SnSi7 in Cm, +1.5% uniaxial strain along [100] by PET-OMAD-S (machine-learned potential) -> volume 21.7 Å3/atom
titanium vanadium oxide Ti3VO8 in P-4m2, No. 115, ε_[001] = +3%, uniaxial by GGA-PBE -> volume 11.7 Å3/atom
barium lead titanium oxide Ba2PbTi3O9 in Cmm2, No. 35 by GGA-PBEsol -> volume 12.7 Å3/atom
Ge3Si5Ti8 in Pm, No. 6, ε_[010] = +3%, uniaxial by MACE-MPA-0 (machine-learned potential) -> volume 15.5 Å3/atom
MgZn in P63/mmc, -1.2% uniaxial strain along [0001] by GGA-PBE -> volume 18.1 Å3/atom
MgPb intermetallic in P4/mmm, No. 123, (001)-plane biaxial strain: +2.4% by SevenNet-0 (machine-learned potential) (remark: doubtful: it relaxed to a cell whose proportions differ from the given one's by over 8%) -> volume 26.7 Å3/atom
AlAuSSe in Pmn21, No. 31 by MACE-MPA-0 (machine-learned potential) -> volume 21.3 Å3/atom
AsAuCu2Te4 in P-42m, No. 111 by PET-MAD-S 1.6 (machine-learned potential) -> volume 28.2 Å3/atom
SiO2 in I41/amd by DFT-LDA -> volume 8.4 Å3/atom [measured: SiO2 (P3221): volume 12.56 Å³/atom (diffraction)]
MAX-phase InNZr2 by DFT-LDA -> volume 16.8 Å3/atom
Mg4Pb4S7Se in Cm, No. 8, (100)-plane biaxial strain: +1% by GGA-PBEsol -> volume 27.1 Å3/atom
potassium osmium sulfide KOs2S6 in Fd-3m, No. 227 by GGA-PBE -> volume 24.1 Å3/atom